Rb3TcO4 [#121], -2% strain applied along the [100] axis; HSE06; mean atomic volume 21.6 Å³/atom
ZnWO4 (zinc tungstate) [#88]; PBEsol; mean atomic volume 10.9 Å³/atom; vs experimental value: ZnWO4 (P2/c): volume 11.07 Å³/atom (293 K, diffraction)
MoPt3 [#166]; r2SCAN+rVV10; mean atomic volume 15.1 Å³/atom
SbAs (antimony arsenide) [#51], Pmma atomic arrangement with 33% mixed pairs; rev-vdW-DF2; mean atomic volume 26.9 Å³/atom; vs experimental value: SbAs (R-3m): volume 25.35 Å³/atom (diffraction)
CsKNH5 [#8]; PET-MAD-S 1.6 (machine-learned potential); mean atomic volume 17.9 Å³/atom
LaPtGa2 [Cmmm], -1.5% biaxial strain in the (010) plane; rMS-RPBEl; mean atomic volume 20.8 Å³/atom
Nb3VCo2Si4 [#5]; PET-OMat-S (machine-learned potential); mean atomic volume 13.9 Å³/atom
NiCu9 [#8], -3% strain applied along the [001] axis; r2SCAN; mean atomic volume 11.3 Å³/atom
C18H22N2O4 [P-1]; HSE06+D3; mean atomic volume 8.7 Å³/atom; vs experimental value: volume 9.14 Å³/atom (293 K, diffraction)
Ti3AlC2 (titanium aluminum carbide 312) [#194], biaxially strained by -1% in the (11-20) plane; r2SCAN+D3(BJ); mean atomic volume 12.3 Å³/atom
C4H6O2 [Fdd2]; rVV10; mean atomic volume 9.0 Å³/atom
BaSrAu2Sn [#44], Imm2 atomic arrangement with 47% mixed pairs; PBEsol; mean atomic volume 28.0 Å³/atom